Calculated properties

Task: estimate the DFT (LDA) result for ScCoCuSn (F-43m).
Answer: density of states N(E) averaged over approximately E_F ± 0.4 eV 0.731 states/eV per atom

Task: estimate the DFT (r2SCAN) result for the Ca3Mg2In2(001) surface (Immm) (10.5 Å thick).
Answer: density of states N(E) averaged over approximately E_F ± 0.2 eV 0.550 states/eV per atom

Task: estimate the hybrid DFT (HSE06) result for K2SBrCl5 (I4mm).
Answer: hole conductivity effective mass (directional harmonic mean) 1.665 m_e and mixing energy relative to K2SCl6 and K2SBr6 in the Fm-3m structure 3.540 meV atom⁻¹

Q: What does DFT (LDA) give for the point defect Mo_Ti in LaTiAlGe2 (I-4m2) (substituted fraction x = 1/5)?
A: The density of states N(E) averaged over approximately E_F ± 0.4 eV is 0.785 states/eV per atom.

Q: What does SevenNet-0 (machine-learned potential) give for the (001) surface of Co3PdNi (Cmcm) (4.0 Å film)?
A: The E_surf is 1.63 J m-2.

Q: What does DFT (r2SCAN) give for the Ti4AuInC2(11-20) surface (P-6m2) (7.7 Å thick)?
A: The E_surf is 2.17 J m-2.

Task: estimate the DFT (r2SCAN) result for the point defect S_i× in Zr4SnS8 (R-3m) (relative to the pure elements, supercell of 26 atoms).
Answer: defect formation enthalpy ΔH_f 0.97 eV

Task: estimate the rVV10 result for cubic stannous telluride.
Answer: modulus of rigidity (Hill average) 26.99 GPa, VRH-averaged elastic modulus E 66.36 GPa and Poisson's ratio (Hill) 0.229
Experimentally, it has a shear modulus of 20.8 GPa (isotropic average of measured elastic constants), a Young's modulus of 51.2 GPa (ultrasonic pulse echo) and a Poisson's ratio of 0.267 (isotropic average of measured elastic constants).

Task: estimate the DFT (r2SCAN) result for Ti substituting for Ca in CaSnO3 (R-3) (1 in 8).
Answer: a 5.490 angstrom, cell parameter along the c axis 15.17 angstrom, average distance from the impurity site to the 6 nearest atoms 2.247 angstrom and atomic volume change ΔΩ/Ω_0 -1.293 %

Task: estimate the DFT-PBEsol result for BaSrZrTaO6 (F-43m) (remark: doubtful: the cell and its end members may not have kept one structure).
Answer: mixing energy relative to Ba2ZrTaO6 and Sr2ZrTaO6 in the Fm-3m structure 2.617 meV atom⁻¹

Task: estimate the DFT-PBEsol result for a neutral Hf-on-Cr antisite in Hf4Cr2CN5 (P-3m1) (48-atom cell, from the pure elements).
Answer: defect formation enthalpy ΔH_f -3.23 eV

Task: estimate the hybrid DFT (HSE06) result for the point defect C_N in Na5MoNO4 (Cmcm) (substituted fraction x = 1/4).
Answer: calculated largest E_g near the Fermi energy 1.670 eV, calculated energy gap between occupied and unoccupied states 1.169 eV and total spin moment per cell 1 μB

Q: What does MACE-MPA-0+D3(BJ) (machine-learned potential) give for Br substituting for Te (site 2 of 5) in Sb4STe5 (Pm) (1 in 20)?
A: The substitutional energy is -0.70 eV.

Task: estimate the PET-MAD-S 1.6 (machine-learned potential) result for Rh3Cu3S8 (R-3m).
Answer: heat of formation -0.49 eV per atom

Q: What does DFT (LDA) give for the point defect Sn_Al (6-fold site) in Y3Ag2Al7 (C2/m) (substituted fraction x = 1/21) (remark: doubtful: it includes the strain energy of another functional's geometry)?
A: The substitutional energy is 0.35 eV.

Q: What does DFT-PBEsol give for Y3O (R-3c)?
A: The density of states N(E) averaged over approximately E_F ± 0.4 eV is 1.057 states/eV per atom.

Task: estimate the MS-PBEl result for the point defect Hf_Ta (site 1 of 4) in Ta8Nb2C5 (P-1) (substituted fraction x = 1/16) (remark: doubtful: it includes the strain energy of another functional's geometry).
Answer: substitutional energy -0.12 eV

Q: What does MS-PBEl give for the LaYS2(11-20) surface (R-3m) (5.9 Å thick)?
A: The work function φ is 2.08 eV.

Task: estimate the DFT-PBEsol result for Ga substituting for Ge in stannite Cu2CdGeSe4 (I-42m) (1 in 4).
Answer: calculated energy gap between occupied and unoccupied states 0.000 eV

Task: estimate the DFT (LDA) result for the (010) surface of CsHgBrI2 (P21/m) (10.1 Å film).
Answer: electron affinity (EA) 4.07 eV

Task: estimate the DFT (r2SCAN) result for the Ti4Al3(0001) surface (P6_3/m) (4.5 Å thick).
Answer: work function φ 4.37 eV

Task: estimate the DFT (LDA) result for Ti4Co5Ir3 (Pm) (remark: doubtful: it includes the strain energy of another functional's geometry).
Answer: heat of formation -0.52 eV per atom

Task: estimate the PET-OMat-S (machine-learned potential) result for MgSc2SnSi (Pmc2_1).
Answer: modulus of rigidity (Hill average) 45.48 GPa, VRH-averaged elastic modulus E 113.6 GPa, highest zone-center phonon frequency of the computed cell 328.0 cm⁻¹, mixing energy relative to MgSc2Sn2 and MgSc2Si2 in the P4/mbm structure 35.07 meV atom⁻¹, Poisson's ratio (Hill) 0.249 and longitudinal wave velocity of the polycrystalline aggregate 5.758 km/s

Task: estimate the DFT (r2SCAN) result for the point defect V_Ru× (site 1 of 2) in Nb5Ru3 (P4/mmm) (32 atoms/cell).
Answer: density of states N(E) averaged over approximately E_F ± 0.4 eV 1.054 states/eV per atom